vdW-DF predicts that the cubic ScHfCuGa(1 1 0) surface [No. 216] (thickness t = 9.2 Å) (remark: doubtful: it includes the strain energy of another functional's geometry) has a surface energy per unit area of 1.41 J m⁻².

PET-OMat-S (machine-learned potential) predicts that hexagonal Sc₄GeN₃ [No. 194] has an elastic modulus C44 of 101.2 GPa and a ν_VRH of 0.204.

PBE0 gives a substitutional S impurity at the O site (site 2 of 3) in monoclinic Mn₄SnO₈ [No. 12] (1 out of 16) (remark: not the ground state) a calculated max. energy gap near EF of 3.103 eV, a calculated HOMO-LUMO energy gap ΔEHL of 3.103 eV, a net magnetic moment of the simulation cell (spin only) of 32 μB and a largest local magnetic moment (spin contribution) of 3.531 μB.

PBEsol gives orthorhombic MgScGaSe₄ [No. 16] a static dielectric constant ε0 of 9.8.

r2SCAN gives a substitutional In impurity at the Pd site in pyrite-type PdF₂ (1 out of 8) (remark: doubtful) an energy of substitution of -4.40 eV.

rev-vdW-DF2 predicts that a substitutional vanadium impurity at the Ti site in hexagonal TiAl₂ [No. 194] (1 out of 12) (remark: doubtful: it includes the strain energy of another functional's geometry) has an energy of substitution of 0.99 eV.

r2SCAN predicts that Sn substituting for As (next to 1 Ga and 3 In) in In5GaN4As2 [P1] (1 in 4) has an a-axis length of 3.634 Å, a b lattice parameter of 6.215 Å, a lattice parameter c of 10.14 Å, an avg. dopant–NN distance (4 neighbors) of 2.646 Å and a volumetric strain based on volume per atom of 1.552 %.

HSE12s predicts that a substitutional Ni impurity at the Rh site (next to 4 Rh, 8 Ti and 2 V) in monoclinic Ti₆VRh₅ [No. 12] (1 out of 15) has a density of states within about 0.4 eV of the Fermi energy of 0.504 states/eV per atom.

WC gives a substitutional Hg impurity at the Al site (next to 6 Al and 6 Nb) in trigonal HfNb₇Al₂C₆ [No. 156] (25% Hg substitution) a density of states within about 0.4 eV of the Fermi energy of 0.276 states/eV per atom.

WC predicts that tetragonal CaCu₂As₂ [No. 129] has a density of states within about 0.2 eV of the Fermi energy of 0.280 states/eV per atom.

HSE06 gives a substitutional Se impurity at the Bi site in a sheet of CuZnBi (1 out of 8) (remark: doubtful) a density of states within about 0.4 eV of the Fermi energy of 0.198 states/eV per atom.

r2SCAN gives a neutral vacancy on the Pd sublattice (site 4 of 5) in tetragonal Pd₁₂Au₃Sb [No. 123] (32-atom supercell) a mean outward displacement of first-shell atoms from the defect site of -0.039 Å and a maximum displacement of a host atom from its unrelaxed position of 0.079 Å.

r2SCAN gives tetragonal Sc₄ZrRh₅ [No. 123] a density of states within about 0.4 eV of the Fermi energy of 0.543 states/eV per atom.

PET-OMat-S (machine-learned potential) predicts that a neutral vacancy on the C sublattice (next to 6 Nb) in trigonal TiNbGaC [No. 164] (supercell size: 32 atoms, reference: pure elements) has an E_form of 2.39 eV.

HSE06 predicts that the tetragonal Ti₂CuH₂(1 0 0) surface [No. 139] (thickness t = 9.3 Å) (remark: doubtful: it includes the strain energy of another functional's geometry) has a surface energy per unit area of 1.84 J m⁻².

HSEsol gives the orthorhombic Ba₃SiCl₂(1 0 0) surface [No. 71] (thickness t = 4.7 Å) an electron affinity χ of 1.71 eV.

PBEsol predicts that the rhombohedral MgCd₂HgTe₄(11-20) surface [No. 160] (thickness t = 6.9 Å) has a surface energy per unit area of 0.29 J m⁻².

HSE03 gives the monoclinic ZrTi₄Ir(1 0 0) surface [No. 12] (thickness t = 4.0 Å) a density of states within about 0.2 eV of the Fermi energy of 1.194 states/eV per atom.

r²SCAN+D3(BJ)-ATM gives the (100) surface of ZrSnO4 [I-4m2] (5.9 Å film) an electron affinity χ of 3.54 eV.

r2SCAN predicts that tetragonal Ba₂CuGe₂O₇ [No. 113] has an a-axis length of 8.514 Å and a lattice parameter c of 5.419 Å. Measurements on it find a = 8.466, c = 5.445 Å (tetragonal, non-centrosymmetric, X-ray diffraction).

PBEsol gives a substitutional Si impurity at the Ge site (5-fold site) in orthorhombic CaPdPtGe₂ [No. 67] (1 out of 12) an energy of substitution of -0.34 eV.

rVV10 gives a neutral Hf-on-Zr antisite (site 2 of 2) in HfZr2TaSe8 [P2/m] (24-atom cell, from the pure elements) an E_form of 0.11 eV.

optPBE-vdW predicts that a substitutional Sb impurity at the Sn site in monoclinic HfSnS₄ [No. 12] (1 out of 6) (remark: doubtful: it includes the strain energy of another functional's geometry) has an energy of substitution of 0.54 eV.

r2SCAN gives IrAu2Zn5 [I4/mmm] a density of states within about 0.2 eV of the Fermi energy of 0.248 states/eV per atom.

PBEsol+DMFT gives tetragonal Hf₂ZrNi₄As₄ [No. 121] a largest local d moment surviving at long times in the paramagnet of 0.022 μB and an instantaneous d-shell moment (maximum over sites) of 0.992 μB.

LDA gives the cubic TiRhCoSn(1 1 0) surface [No. 216] (thickness t = 8.7 Å) (remark: not the ground state; doubtful) a work function Φ of 4.26 eV.

PBEsol gives the trigonal Ni₂Cu₇(10-10) surface [No. 162] (thickness t = 7.5 Å) a calculated band gap Eg of 0.00 eV.

rev-vdW-DF2 predicts that tetragonal Sr₂AuBi [No. 123] has a density of states within about 0.4 eV of the Fermi energy of 0.340 states/eV per atom.

PBEsol gives cubic NaAg₃ZrSe₄ [No. 215] a static dielectric constant ε0 of 7.5.

HSE06 gives a neutral vacancy on the Sn sublattice (site 2 of 3) in trigonal Au₂Cu₃InSn₆ [No. 164] (36-atom supercell) a density of states within about 0.4 eV of the Fermi energy of 0.334 states/eV per atom.

r²SCAN+rVV10 predicts that a neutral vacancy on the S sublattice (site 4 of 6) in a sheet of TiSnS₃Se (36-atom supercell) (remark: doubtful) has an electron affinity χ of 5.39 eV.

r²SCAN+SOC gives Li substituting for Al in Pt2CuAl [P4/mmm] (12.5% Li) a density of states within about 0.4 eV of the Fermi energy of 0.260 states/eV per atom.